PET-OMAD-S (machine-learned potential) predicts that Cd3InGaO6 [R3m, #160] (at 10 gigapascals) has a volume of 13.4 Å³/atom.

r²SCAN predicts that In2GaAsSb2 [Pmn21, #31] (+1.2% uniaxial strain parallel to [100]) has a volume of 30.9 Å³/atom.

PET-MAD-S 1.6 (machine-learned potential) predicts that tetragonal lead(II) titanate [P4mm, #99] (-0.5% uniaxial strain parallel to [001]) has a volume of 13.0 Å³/atom. Experiment gives unstrained PbTiO3 (P4mm) a volume of 12.62 Å³/atom (298 K, diffraction).

GGA-PBEsol gives GeSi2P4 [P21/m, #11] (+1.2% isotropic strain within the (100) plane) a volume of 22.2 Å³/atom.

GGA-PBE predicts that ZrSi2O6 [C222] has a volume of 17.4 Å³/atom.

GGA-PBEsol predicts that Sn3N4 [I-43d] has a volume of 14.6 Å³/atom.

r²SCAN gives ordered Ta1.5Nb0.5C [P21/m, #11] a volume of 13.9 Å³/atom.

DFT-LDA gives cuprite (red copper oxide) a volume of 12.2 Å³/atom. Measurements on it find a volume of 12.96 Å³/atom (diffraction).